Computed values

Q: What does PBEsol give for MgO (space group Fm-3m) (+6.75% shear strain between [001] and [110])?
A: The mean nearest-neighbour (NN) spacing is 2.109 angstrom, the shortest O–X distance (X in the first shell) is 2.109 angstrom and the longest O–neighbour distance in the first coordination sphere is 2.109 angstrom.

As measured, ScB2 (P6/mmm) has a resistivity of 55 μΩ cm.
Q: What does r²SCAN give for AlB2-type ScB2 (space group P6/mmm)?
A: The resistivity ρ at 300 K is 9 μΩ-cm.

Experimentally, unstrained Pt (Fm-3m) has a resistivity of 9.8 μΩ cm (293 K, conductivity) and an electron–phonon coupling constant of 0.6 (empirical, from tunnelling, Tc and specific heat). Experimentally, unstrained Pt (fcc, Fm-3m) has a resistivity of 9.8 μΩ cm (273 K).
Task: estimate the PBEsol result for Pt (under biaxial strain of -1.5% in the (001) plane).
Answer: basal-plane resistivity due to electron-phonon scattering at 300 K 7.866 μΩ-cm, e-ph resistivity at 300 K (I ∥ c) 7.652 μΩ-cm, dimensionless electron–phonon coupling λel-ph 0.537 and electron mean free path at 300 K 6.072 nm

Measurements on Zr (Im-3m) find a volume of 23.72 Å³/atom (diffraction).
Task: estimate the SCAN result for fcc Zr.
Answer: atomic volume 23 Å³/atom